DFT results

Nb3Al5 [Pmmm], biaxial ε_∥ = -1.5%, (001) plane; PBEsol; mean atomic volume 16 Å3/atom
CdTiO3 [R32]; SevenNet-l3i5 (machine-learned potential); mean atomic volume 12 Å3/atom; vs observed: CdTiO3 (Pna21): volume = 11.03 Å³/atom (diffraction)
Al3As2Sb [P3m1], +0.5% biaxial strain in the (0001) plane; r2SCAN+D3(BJ); mean atomic volume 25 Å3/atom
CdCuS2 [R3m]; PBEsol; formation energy per atom -0.3 eV/atom
InAlS3 [P6_3/mmc]; LDA; mean atomic volume 20 Å3/atom
Si2C3 [R3m]; GFN1-xTB (tight binding); mean atomic volume 10 Å3/atom
ordered Sn0.5Si0.5O2 [Cmmm], biaxial ε_∥ = +0.8%, (001) plane; PBEsol; unit cell dimension a 6.329 Å; b-axis lattice constant 6.487 Å; lattice parameter c 2.941 Å; density 5.798 g/cm^3; avg. NN distance r_NN 1.851 Å; shortest bond length from O to its first coordination sphere 1.785 Å
ordered HgS0.2Se0.4Te0.4 [R3m]; r2SCAN+D3(BJ); formation energy per atom -0.2 eV/atom
Li2MgSnGe2 [R3m], biaxial ε_∥ = +1.6%, (0001) plane; optB88-vdW; average DOS within approximately ±0.2 eV of the Fermi level 0.171 states/eV per atom
6H-SiC [P63mc]; r2SCAN; computed energy band gap 2.4 eV; vs observed: band gap = 3.0 eV (6H, indirect)
monoclinic SrC2, -1% [001] uniaxial strain; optB88-vdW (remark: doubtful); direction-averaged hole mass m_h (harmonic mean) 3.550 m_0
chalcopyrite CdSnSb2, biaxial ε_∥ = +0.75%, (001) plane; r2SCAN; strain perpendicular to the (001) plane -0.824 %
Ni3Cu3Sb2 [P-4m2]; MACE-MPA-0 (machine-learned potential); VRH shear modulus G 44.72 GPa; VRH-averaged elastic modulus E 120.4 GPa; elastic stiffness constant C11 185.4 GPa; elastic stiffness constant C12 102.8 GPa; elastic stiffness constant C13 102.5 GPa; elastic stiffness constant C33 188.9 GPa
ordered W0.5Mo0.5Te2 [P-6m2], 4 GPa; r2SCAN; computed direct gap E_g,dir 1.010 eV
ordered W0.5Mo0.5 [Cmmm], [001] axis strained by +1.5%, remaining dimensions unchanged; PBE; lowest ω_opt(Γ) (< 0 if imaginary) 128.7 cm⁻¹
AlSb [Cmcm], +3% [010] uniaxial strain; PBE; mean atomic volume 25 Å3/atom; vs observed: unstrained AlSb (F-43m): volume = 28.86 Å³/atom (diffraction)